Simulation summary

compound, space group, theory, remark, E_f [eV atom⁻¹], lab value
AuAgZnIn, F-43m, r²SCAN, -, -0.07, -
MgSr2H6, #164, WC, -, -0.49, -
Cu2SiTe3, #44, PBEsol, -, -0.04, -
BaSiSe3, #12, r²SCAN, -, -1.33, -
AlIn3Sc2N6, #12, PBEsol, -, -0.74, -
AgZn2GaSe4, I-42m, PBEsol, -, -0.53, -
tetragonal YC2, #139, HSE06, -, -0.30, "formation enthalpy -91 kJ/mol, or -0.3144 eV/atom (Knudsen effusion mass spectrometry at 2270-2550 K)"
PbW4La2SiGe2C2, #107, r²SCAN, -, -0.24, -
TiHf4Sc, #38, AM05, doubtful: it includes the strain energy of another functional's geometry, 0.02, -
Ga2TeSe2, #8, LDA, -, -0.37, -
Mg4S2SeTe, R3m, SCAN, doubtful: it includes the strain energy of another functional's geometry, -1.40, -
Ni2AuSn, Fm-3m, LDA, -, -0.16, -
TaNb2Mo5, I4/mmm, rev-vdW-DF2, -, -0.13, -
ZnCdSSe, #31, r²SCAN, -, -0.84, -
YRb3I6, #148, HSE06, -, -1.73, -
CuK4RbO2Se, #123, r²SCAN, -, -1.24, -